Calculated properties

When Ca3Al2O6 in I4/mmm is calculated with HSE, the calculated direct gap E_g,dir is 4.407 eV and the direction-averaged hole mass m_h (harmonic mean) is 1.001 mₑ.

We ran LDA on CoNiCu₆ in Cmmm and found that its magnetic moment per atom is 0.18 μB/atom.

We ran r2SCAN+D3(BJ) on BiSbP₂Te₆ in Cm (-4.5% equibiaxial strain in (100)) (remark: doubtful: the gap is so narrow that the bands may be crossed or inverted) and found that its calculated direct gap E_g,dir is 0.306 eV.

We ran GGA-PBEsol on Sr₄N₂FI in R-3m (remark: doubtful) and found that its direction-averaged hole mass m_h (harmonic mean) is 3.597 mₑ.

When NbCu₄ in R-3m is calculated with r2SCAN+rVV10, the density of states N(E) averaged over approximately E_F ± 0.2 eV is 0.433 states/eV per atom.

We ran HSE on Sc₃InAl₂N₆ in Amm2 (+1.2% uniaxial strain parallel to [010]) and found that its calculated direct gap E_g,dir is 1.886 eV, its ΔE vs. the undeformed cell is 1.246 meV/atom and its axial stress under uniaxial loading (tensile positive) is 3.226 GPa.

We ran HSE on CuNi₃S₄ in P-43m and found that its density of states N(E) averaged over approximately E_F ± 0.2 eV is 0.405 states/eV per atom.

As measured, unstrained FePt3 (Cu3Au type, Pm-3m) has an ordered moment of 3.3 μB (for Fe, 0 K, saturation moment). When isoferroplatinum (FePt₃) (+1.6% uniaxial strain parallel to [111]) is calculated with SCAN (remark: not the ground state), the density of states N(E) averaged over approximately E_F ± 0.2 eV is 0.812 states/eV per atom, the Fermi velocity averaged over the Fermi surface is 4.128 10⁵ m/s, the spin polarization P close to the Fermi level is -19.41 % and the largest local spin magnetic moment μ_spin is 3.552 μB.

When NbTa₅Mo₆ in Immm is calculated with PET-OMat-S (machine-learned potential), the bulk modulus K is 220 GPa.

When Nb₅CoSi₂ in P-4m2 is calculated with r²SCAN, the volume is 15.6 Å³ per atom.

We ran HSE on CoAg₂Cu₂Al₅ in Cm and found that its calculated energy gap is 0.00 eV.

Measurements on YTaN2O (alloy, Pnma) find a band gap of 2.1 eV (diffuse reflectance). We ran HSE on YTaN₂O in P2₁/c and found that its calculated energy gap is 2.74 eV.